First-principles data

formula & space group & case & experiment & functional & remark & result \\
\hline
TiTa₂Al₉ & C2/m & - & - & SevenNet-0 (machine-learned potential) & - & shear modulus (Hill average) 26.11 GPa; Young's modulus (Hill average) 73.09 GPa; highest zone-centre vibration of the computed cell 331.7 cm⁻¹; Poisson's ratio (Hill average) 0.400; longitudinal speed of sound in a polycrystal 5.250 km/s; transverse speed of sound in a polycrystal 2.148 km/s \\
Ti₂Ru₂IrRhAl₂ & I4mm & Ni atom occupying an Ir lattice site, 1 in 4 & - & r2SCAN meta-GGA & - & density of states within about 0.4 eV of the Fermi level 0.304 states/eV per atom \\
SnGeSe4 & I-4 & - & - & PBE0 & - & calculated widest gap near the Fermi level 2.800 eV; calculated gap between filled and empty levels 2.800 eV \\
CaF2 & Pnma & - & CaF2 (Fm-3m): band gap = 12.6 eV & HSE06@PBE & - & calculated widest gap near the Fermi level 10.12 eV; calculated gap between filled and empty levels 10.12 eV \\
(111) bcc Au surface & - & 7.5 Å film & Au (fcc, Fm-3m): mean surface energy = 1.4 J/m² & DFT (PBEsol) & - & surface energy 1.3 J/m2 \\
TaNbP₂ & Imm2 & Hf atom occupying a Ta lattice site, 20% Hf & - & r2SCAN meta-GGA & - & lattice constant a 3.335 Å; lattice constant b 3.355 Å; lattice constant c 11.47 Å; mean distance from the doped site to its 6 nearest neighbours 2.580 Å; change in volume per atom 1.292 % \\
Mg₂PdAg & P4/mmm & - & - & DFT (PBE) & - & lattice constant a 3.242 Å; lattice constant c 6.624 Å \\
Ba₂PCl & R3̄m & neutral P antisite on the Cl site, 28-atom cell, from the pure elements & - & PBEsol+D3 & doubtful: it includes the strain energy of another functional's geometry & formation energy 4.4 eV \\
(111) cubic Rb₂S surface & - & 18.1 Å film & - & r²SCAN+D3(BJ) & - & electron affinity 0.8 eV \\
(311) Rh surface & - & 11.4 Å film & Rh (fcc, Fm-3m): work function = 4.8 eV (photoelectric) & r²SCAN+rVV10 & - & work function 4.9 eV \\
B1 ZnO & - & - & ZnO (P63mc): volume = 11.80 Å³/atom (diffraction) & DFT-LDA & - & volume 9 Å³/atom \\
LiGaS₂ & - & film with its surfaces parallel to the (112̄0) planes, about 8 Å thick (on the ordered crystal's own axes), with Te for the outermost S & - & PBE+D3(BJ) & - & calculated band gap 1.7 eV \\
MnFeTe2 & P-3m1 & (10-10) surface, 3.6 Å film & - & DFT-LDA & doubtful: it includes the strain energy of another functional's geometry & surface energy 0.9 J/m2 \\
SnGe₄SiN₈ & C2/m & neutral Si antisite on the Ge site (6-fold site), 28-atom cell, from the pure elements & - & r2SCAN meta-GGA & - & formation energy -2.3 eV \\
(112̄0) Ga₃AlP₂As₂ surface & R3m & 5.9 Å film & - & DFT-LDA & doubtful: it includes the strain energy of another functional's geometry & surface energy 1.0 J/m2 \\
GeSi3 & Cmcm & (110) surface, 6.3 Å film, hydrogen-capped & - & r2SCAN meta-GGA & - & ionization energy 5.0 eV \\
ScInSi₂O₇ & C2 & neutral vacancy on the O sublattice (site 3 of 4), 33-atom cell, from the pure elements & - & r²SCAN+rVV10 & doubtful: it includes the strain energy of another functional's geometry & formation energy 5.8 eV \\
SnSi₅Ge₂C₄ & Pm & - & - & r2SCAN meta-GGA & - & formation energy 0.3 eV/atom \\
NbBiCl & P3m1 & sheet, 4 layers & - & rev-vdW-DF2 & - & calculated band gap 0.0 eV \\
WMoSe3Te & P2/m & - & - & DFT (PBE) & doubtful: it includes the strain energy of another functional's geometry & formation energy -0.5 eV/atom \\
Cd2SnO4 & Pbam & Al substituting for Cd, 1 in 8 & - & DFT (PBEsol) & - & calculated widest gap near the Fermi level 0.385 eV; calculated gap between filled and empty levels 0.000 eV \\
CSi4 & C2/m & neutral Si vacancy (site 2 of 4), 30-atom cell, Si-rich & - & DFT (PBEsol) & - & formation energy 0.8 eV \\
TiMo₃Se₃Te₅ & P3m1 & As atom occupying a Se lattice site (site 3 of 3), 1 in 9 & - & rev-vdW-DF2 & - & density of states within about 0.4 eV of the Fermi level 0.379 states/eV per atom \\
KAg₂SbS₄ & I4̄2m & Mn atom occupying an Ag lattice site, 1 in 8 & - & DFT (PBE) & - & lattice constant a 6.798 Å; lattice constant c 9.171 Å; mean distance from the doped site to its 4 nearest neighbours 2.378 Å; change in volume per atom -0.288 % \\
AuGa & Pnma & Si atom occupying a Ga lattice site, 6.25% Si & - & DFT (PBE) & doubtful: the k-mesh, or the interpolation on it, may be too coarse & density of states within about 0.4 eV of the Fermi level 0.299 states/eV per atom \\
(110) zincblende SiGe surface & F4̄3m & 21.8 Å film, hydrogen-capped & - & optB86b-vdW & - & calculated smallest direct gap 0.857 eV \\
Si & - & substitutional Li dopant, 1 in 32 & - & DFT (PBE) & - & lattice constant a 5.483 Å; mean distance from the doped site to its 4 nearest neighbours 2.498 Å; change in volume per atom 0.795 % \\
Cd₄S₃Se & Cm & - & - & DFT (PBEsol) & - & formation energy -0.6 eV/atom \\
CaZn₂Sb₂ & P3̄m1 & - & band gap = 0.26 eV (polycrystal, thermal gap from the Seebeck maximum) & r2SCAN meta-GGA & doubtful: the gap is so narrow that the bands may be crossed or inverted & calculated smallest direct gap 0.076 eV \\
AuCuSn₂ & - & film with its surfaces parallel to the (010) planes, about 11 Å thick ({0001} on the underlying hexagonal axes), with Pb for the outermost Sn & - & DFT (PBEsol) & - & work function 4.2 eV \\
(100) HfO₂ surface & P4₂/nmc & 7.2 Å film & - & revPBE & - & ionization energy 5.8 eV \\
TiGeSi & F222 & - & - & DFT (PBEsol) & - & lattice constant a 4.881 Å; lattice constant b 8.356 Å; lattice constant c 8.632 Å \\